An isolated sheet of ReSTe (R3m, no. 160) (2-layer) was studied in PBE+D3(BJ) (remark: doubtful), where its E$_{vac}$ − E$_{F}$ equals 4.56 eV.
Within DFT (PBE), the Ta$_{2}$TiC$_{3}$ (001) surface (Immm, no. 71) (thickness t = 4.7 Å) is found to have an E$_{vac}$ − E$_{F}$ of 4.16 eV.
An isolated sheet of HfSTe (P3m1, no. 156) (3-layer) was studied in rev-vdW-DF2, where its E$_{vac}$ − E$_{F}$ equals 4.24 eV.
The (10-10) surface of LiAg (R-3m) (4.2 Å film) was studied in DFT (PBEsol), where its E$_{vac}$ − E$_{F}$ equals 3.73 eV.
The (100) surface plane of MoNb3CN2 (I4mm) (8.7 Å film) was studied in DFT (r2SCAN), where its E$_{vac}$ − E$_{F}$ equals 3.31 eV.
Within DFT (PBE), the B2 MgAu (110) surface (Pm$\bar{3}$m, no. 221) (thickness t = 18.7 Å) is found to have an E$_{vac}$ − E$_{F}$ of 4.10 eV.
Within DFT (PBE), the (100) surface of LaPt2Si2 (P4/nmm) (4.3 Å film) is found to have an E$_{vac}$ − E$_{F}$ of 3.92 eV.
Within DFT (PBE), the (111) surface of L12 NbCo3 (Pm-3m) (8.3 Å film) is found to have an E$_{vac}$ − E$_{F}$ of 4.83 eV.
the rutile VO$_{2}$ (100) surface (thickness t = 11.4 Å) was studied in DFT (PBEsol) (remark: doubtful), where its E$_{vac}$ − E$_{F}$ equals 5.80 eV. In experiments on VO2 (P21/c), the work function is 4.81 eV.
Within DFT (r2SCAN), the Fe$_{5}$Ni$_{2}$ (100) surface (C2/m, no. 12) (thickness t = 4.1 Å) is found to have an E$_{vac}$ − E$_{F}$ of 4.59 eV.
the CoV$_{2}$Se$_{4}$ (010) surface (C2/m, no. 12) (thickness t = 6.7 Å) was studied in DFT-LDA, where its E$_{vac}$ − E$_{F}$ equals 5.04 eV.
Within DFT (r2SCAN), the NiAl (10$\bar{1}$0) surface (R$\bar{3}$m, no. 166) (thickness t = 6.3 Å) is found to have an E$_{vac}$ − E$_{F}$ of 4.39 eV. In the lab, NiAl (CsCl structure (B2), Pm-3m) shows a work function of 4.81 eV ((110) face, photoemission low-energy cutoff).